DFT results

Formula & Symmetry & observed & Theory & Bulk modulus K [GPa] \\
\hline
ilmenite FeTiO$_3$ & #148 & bulk modulus = 177 GPa (ilmenite, single crystal, isothermal, K' assumed 4, diamond anvil cell XRD) & PBEsol, under hydrostatic pressure & 203 \\
brucite Mg(OH)2 & P-3m1 & bulk modulus = 42 GPa (brucite) & MS2, Reuss's bound, as under hydrostatic pressure & 43 \\
cubic perovskite TlMnCl3 & Pm-3m & - & vdW-DF3-opt2 & 40 \\
scheelite-type CaMoO$_4$ & #88 & bulk modulus = 81.92 GPa (293 K, adiabatic, Hill average from single-crystal elastic constants) & PBE0 & 78 \\
Co$_2$SiO$_4$ & #62 & bulk modulus = 148.2 GPa (olivine, single crystal, 298 K, adiabatic, Hill average of single-crystal constants, resonance) & DFT (r2SCAN) & 152 \\
Mg$_7$Si$_4$O$_{14}$(OH)$_2$ & #5 & Mg1.75SiH0.5O4 (alloy, wadsleyite, Imma): bulk modulus = 153 GPa (single crystal, hydrous; K0' fixed at 4, single-crystal X-ray diffraction) & PET-OMat, Reuss's bound at 300 K, on a structure that the potential relaxed and DFT didn't & 120 \\
rock salt RbI & - & bulk modulus = 10.6 GPa (rocksalt, 293 K) & BLYP & 8 \\
rutile MnF2 & P42/mnm & bulk modulus = 89.1 GPa (rutile, 293 K, isothermal, Hill average of single-crystal constants, pulse ultrasonic) & r²SCAN+rVV10 & 98 \\
YBCO-124 (Ba2YCu4O8) & - & bulk modulus = 112 GPa (powder, X-ray diffraction) & r²SCAN+D4 & 122 \\
CeRu4Sb12 & Im-3 & bulk modulus = 96.6 GPa (filled skutterudite, single crystal, 4.2 K, ultrasonic phase comparison) & PBE+D3 & 106 \\
Cu$_3$SbSe$_4$ & #121 & - & r²SCANh & 66 \\
Ru$_2$CeSi$_2$ & I4/mmm, no. 139 & - & rev-vdW-DF2 & 153 \\